Calculated properties

* CsRbCd2F6 [Fm-3m], +2% uniaxial strain along [111], other dimensions held: RPBE calculated band gap Eg 3.32 eV
* S1 Se1 Zn2 [P63mc]: HSE06@PBE calculated band gap Eg 2.40 eV
* zinc-blende SiGe, (001) plane strained biaxially by +0.5%: GW (G₀W₀@LDA) calculated band gap Eg 0.89 eV [experimental value: Si0.5Ge0.5 (alloy, amorphous): optical gap = 1.43 eV (film, hydrogenated a-Si,Ge:H, about 50 at.% Ge, magnetron sputtered, Tauc plot)]
* CrS2 [P-3m1], +1.2% uniaxial strain along [1-100]: LDA calculated band gap Eg 0.00 eV
* Al1 As1 In1 P1 [Pmn21]: optB88-vdW calculated band gap Eg 0.86 eV
* Br1 Cl1 Fe1 [P4/nmm]: WC (remark: doubtful: the result may have an error that comes from the set-up or the analysis) calculated band gap Eg 0.00 eV
* Ga3 In1 N4 [P63mc], shear strain of +3.38% between the [1-100] and [0001] directions: LDA calculated band gap Eg 1.12 eV [experimental value: Ga3 In1 N4 (alloy, P63mc): band gap = 2.55 eV (film, 105 nm, 295 K, optical transmission)]
* GaAlAsSb [R3m], -1% biaxial strain in the (0001) plane: HSE06@PBE calculated band gap Eg 0.89 eV
* half-Heusler zirconium nickel tin, (001) plane strained biaxially by -1%: GW (G₀W₀@PBE) calculated band gap Eg 1.00 eV [experimental value: unstrained ZrNiSn (F-43m): band gap = 0.46 eV (activation of high-temperature resistivity)]
* Cs2 O3 Pb1 [Cmc21]: HSE03 calculated band gap Eg 2.46 eV
* MoSeTe [P-6m2], +2.4% biaxial strain in the (0001) plane: HSE06@PBE calculated band gap Eg 0.74 eV
* Mg2GeO4 [P-3m1], -0.8% uniaxial strain along [11-20]: PBE calculated band gap Eg 3.34 eV [experimental value: Mg2GeO4 (spinel, Fd-3m): optical gap = 5.1 eV (film, spectroscopic ellipsometry)]
* Mo2 S1 Te3 [Imm2], (010) plane strained biaxially by -1%: rev-vdW-DF2 calculated band gap Eg 0.59 eV
* Pb1 Sb2 Sn1 [P-6m2]: WC calculated band gap Eg 0.00 eV
* Li2 Mg1 [Fd-3m], (001) plane strained biaxially by +2%: r2SCAN calculated band gap Eg 0.00 eV
* LiNbO3-type lithium tantalate, (0001) plane strained biaxially by +2.4%: r2SCAN calculated band gap Eg 4.27 eV [experimental value: unstrained LiTaO3 (R3c): band gap = 4.7 eV]
* Au5 Br2 Cl3 [Immm]: PBE calculated band gap Eg 0.00 eV
* InS (indium monosulfide) [Pnnm], P21/c symmetry prior to optimization: PBEsol calculated band gap Eg 0.84 eV [experimental value: band gap = 1.9 eV (single crystal, 300 K, optical measurements)]
* Al4 As7 Ga4 Sb1 [Pm], -3% uniaxial deformation along [001], cell otherwise fixed: HSE06@PBE calculated band gap Eg 1.32 eV
* Cd3 S1 Se2 [Cm]: PBE calculated band gap Eg 0.57 eV
* Pd1 Si4 Ti1 Zr2 [Pm], (010) plane strained biaxially by -1.2%: SCAN calculated band gap Eg 0.00 eV
* Ge1 Mo1 Ti1 [R3m]: r2SCAN calculated band gap Eg 0.00 eV
* Al2 Ga1 Sb3 [Imm2]: GW (G₀W₀@PBE) calculated band gap Eg 1.34 eV
* Bi1 S6 Sb5 [P3m1]: PBE+D3(BJ) calculated band gap Eg 0.00 eV
* Ga2 In1 P3 [I-4m2], shear strain of +6.75% between the [100] and [001] directions: HSE06@PBE calculated band gap Eg 1.57 eV
* wurtzite magnesium sulfide: r2SCAN calculated band gap Eg 4.15 eV
* Cr2 K1 La1 O6 [P4/mmm], pressure: 8 GPa: r2SCAN calculated band gap Eg 0.00 eV
* C2 Si1 Ti1 [P63mc]: HSEsol calculated band gap Eg 1.62 eV
* trigonal MnBi2Se4: optB88-vdW calculated band gap Eg 0.61 eV
* Ga1 Tb1 Zn2 [Fm-3m]: PBEsol calculated band gap Eg 0.00 eV
* 15R-SiC [R3m]: PBEsol calculated band gap Eg 1.84 eV [experimental value: band gap = 3.0 eV (15R, indirect)]
* Mg1 O2 Zn1 [P-4m2]: GW (G₀W₀@PBE) calculated band gap Eg 3.59 eV [experimental value: Mg0.5Zn0.5O (alloy): band gap = 4.5 eV (film, metastable solid solution)]